{"formula": "AlBiO6Zn2", "sg": "R3, No. 146", "case": "-2% biaxial strain in the (11-20) plane", "xc": "r2SCAN meta-GGA", "energy relative to the unstrained cell [meV/atom]": 7.769, "mean in-plane stress, positive in tension [GPa]": -5.939}
{"formula": "AgNaS", "sg": "P4/nmm, No. 129", "xc": "HSE06 hybrid DFT", "volume [Å³/atom]": 20.0}
{"formula": "LiO", "sg": "P-6m2, No. 187", "case": "at 12 GPa", "xc": "PET-OMAD-S (machine-learned potential)", "mean lattice thermal conductivity at 300 K [W/(m K)]": 13.35, "lattice thermal conductivity across the c axis at 300 K [W/(m K)]": 11.89, "lattice thermal conductivity along the c axis at 300 K [W/(m K)]": 16.25, "mean lattice thermal conductivity at 300 K with a single isotope of each element [W/(m K)]": 13.46}
{"formula": "InZn", "sg": "Pmmn, No. 59", "xc": "SG4", "density of states within about 0.2 eV of the Fermi level [states/eV per atom]": 0.342, "mean Fermi velocity [10⁵ m/s]": 12.73}
{"formula": "NiSbAs", "sg": "P21/c", "xc": "GGA-PBEsol", "density of states within about 0.4 eV of the Fermi level [states/eV per atom]": 0.403, "shear modulus (Hill average) [GPa]": 48.85, "Young's modulus (Hill average) [GPa]": 128.2, "Poisson's ratio (Hill average)": 0.312, "longitudinal speed of sound in a polycrystal [km/s]": 4.806, "transverse speed of sound in a polycrystal [km/s]": 2.511}
{"formula": "CaNiPb2Rh", "sg": "I-4m2, No. 119", "xc": "HSE06 hybrid DFT", "remark": "without LO-TO splitting", "top optical phonon [cm-1]": 194}
{"formula": "bixbyite In2O3", "sg": "Ia-3", "case": "-1.2% biaxial strain in the (001) plane", "xc": "r2SCAN meta-GGA", "remark": "without LO-TO splitting", "top optical phonon [cm-1]": 633, "observed": "unstrained In2O3 (cubic bixbyite, Ia-3): highest zone-centre phonon 628 cm⁻¹ (powder, 300 K, Raman scattering)"}
{"formula": "PVZr", "sg": "P-62m, No. 189", "xc": "MACE-MPA-0 (machine-learned potential)", "shear modulus (Hill average) [GPa]": 104.2, "Young's modulus (Hill average) [GPa]": 263.9, "elastic constant C11 [GPa]": 325.8, "elastic constant C12 [GPa]": 123.0, "elastic constant C13 [GPa]": 133.9, "elastic constant C33 [GPa]": 262.0}